DFT results

r²SCAN run on monoclinic NiTi₇O₁₆ (nickel titanium oxide) (#11) finished: density ρ = 4.02 g/cm^3, ΔE vs. competing phases = 47 meV/atom, E_coh per atom = 6.43 eV per atom
r²SCAN run on Mg4Ir7As6 (Im-3m) finished: density ρ = 11.75 g/cm^3, ΔE vs. competing phases = 6 meV/atom, E_coh per atom = 4.85 eV per atom, density of states at the Fermi level = 0.35 per eV per atom
r²SCAN run on L21 SmAg₂In, neutral Va_Sm, Sm-rich finished: energy of formation = 1.84 eV
r²SCAN run on hexagonal intermetallic Ni₇Cu₅ (#173), (0001) surface plane (remark: on the NiCu2 side of (0001), next to Ni) finished: dissociation barrier of adsorbed H₂ (r2SCAN) = 0.10 eV, TS energy for H₂ bond scission calculated with the r2SCAN meta-GGA = -0.38 eV
r²SCAN run on monoclinic Ta₅AlC₆ (tantalum aluminum carbide) (#12) finished: bulk modulus K = 318 GPa
HSE run on monoclinic RaSi₅PN₉ (#9) finished: theoretical energy gap including spin-orbit interaction = 5.35 eV
r²SCAN run on monoclinic Ag₂MgGeO₄ (#12) finished: net magnetization = 0.00 μB/atom
HSE run on La4Ti3O12 (R-3) finished: theoretical lowest direct bandgap = 4.57 eV, theoretical energy gap including spin-orbit interaction = 4.55 eV [experiment: band gap 3.95 eV (powder, diffuse reflectance onset)]